{"formula": "Fe₃Ni₃In₂N₂", "sg": "R-3m, No. 166", "xc": "r2SCAN", "enthalpy of formation [eV/atom]": -0.08}
{"formula": "α-CuGaO₂", "xc": "r²SCAN+U+rVV10", "bulk modulus B [GPa]": 176, "measured": "bulk modulus = 202 GPa (delafossite, powder)"}
{"formula": "Al2TaN4H2", "sg": "R-3m", "xc": "r2SCAN", "magnetic moment [μB/atom]": 0.00}
{"formula": "Sb4TeSe5", "sg": "R-3m", "xc": "r²SCAN+rVV10", "enthalpy of formation [eV/atom]": -0.23}
{"formula": "MoGe₂", "sg": "Fddd, No. 70", "xc": "r2SCAN", "volume [Å^3/atom]": 15.3, "measured": "MoGe2 (Pnma): volume = 15.65 Å³/atom (diffraction)"}
{"formula": "Y₂Zn₃", "sg": "Cmcm, No. 63", "xc": "r2SCAN", "calculated density [g/cm3]": 5.80, "formation energy with respect to competing phases [meV/atom]": 25, "cohesive energy of the solid [eV/atom]": 2.93, "N(EF) [per eV per atom]": 0.68}
{"formula": "Ta₁₃O₃₃", "sg": "C2/m, No. 12", "xc": "r2SCAN", "G-modulus [GPa]": 69, "Young's modulus [GPa]": 184}
{"formula": "Hf3Te4", "sg": "P63/m", "xc": "r²SCAN+rVV10", "enthalpy of formation [eV/atom]": -0.87}
{"formula": "Ti₈SnSi₁₅O₄₈", "sg": "P1, No. 1", "xc": "r2SCAN", "calculated density [g/cm3]": 3.29, "formation energy with respect to competing phases [meV/atom]": 47, "cohesive energy of the solid [eV/atom]": 6.46}
{"formula": "double perovskite La₂NiOsO₆", "case": "neutral O vacancy", "xc": "r2SCAN", "change in total cell magnetization due to one vacancy [μB]": 0.00}
{"formula": "ScNbFeAl₃", "sg": "R3m, No. 160", "case": "(11-20) facet", "xc": "r2SCAN", "WF [eV]": 4.29}
{"formula": "LaAl₃Te₆", "sg": "P4/ncc, No. 130", "case": "Br-for-Te substitution", "xc": "the study of a defect in HSE06 (with r²SCAN+rVV10's lattice and size correction)", "HSE06 bromine donor ionization energy [eV]": 0.09, "acceptor transition level of the defect above the valence band maximum (HSE06) [eV]": 1.87, "HSE06 ionization energy of the deepest defect level, measured from the nearer band edge [eV]": 0.09}
{"formula": "Y₂ScInN₄", "sg": "P2/c, No. 13", "xc": "r2SCAN", "bulk modulus B [GPa]": 180}
{"formula": "ZnInSbTe", "sg": "Pmn2₁, No. 31", "xc": "r2SCAN", "bulk modulus B [GPa]": 45}
{"formula": "KNa₁₁Rh₆F₃₆", "sg": "P1, No. 1", "xc": "HSE06", "calculated band gap Eg [eV]": 2.19}
{"formula": "Li₂InBS₃", "sg": "Pnma, No. 62", "case": "(210) facet", "xc": "r²SCAN+rVV10", "surface energy γ [J/m2]": 0.34}
{"formula": "Hf2GeTe2", "sg": "P63/mmc", "xc": "r²SCAN+D4", "volume [Å^3/atom]": 26.5}
{"formula": "CaHg₂Cd₂O₄(OH)Cl", "sg": "C2/m, No. 12", "xc": "HSE06", "calculated Eg^dir [eV]": 1.91}
{"formula": "InGa₃O₆", "sg": "P-1, No. 2", "xc": "r2SCAN", "calculated density [g/cm3]": 6.13, "formation energy with respect to competing phases [meV/atom]": 12, "cohesive energy of the solid [eV/atom]": 4.81}
{"formula": "Ca₃PbS₄", "sg": "I-43m, No. 217", "xc": "r2SCAN", "volume [Å^3/atom]": 24.1}
{"formula": "Sr₅Ti₄NbN₁₀", "sg": "P4/n, No. 85", "xc": "r²SCAN+rVV10", "E_surf for the lowest-energy termination of the most easily formed face [J/m2]": 0.86}
{"formula": "CuTi₄S₈", "sg": "F-43m, No. 216", "xc": "r2SCAN", "magnetic moment [μB/atom]": 0.00}
{"formula": "Mg₈Mo₁₆O₃₁F", "sg": "Cm, No. 8", "xc": "r²SCAN+U", "volume [Å^3/atom]": 12.2}
{"formula": "Ba2P2Se6", "sg": "P21/c", "xc": "r2SCAN", "enthalpy of formation [eV/atom]": -1.21}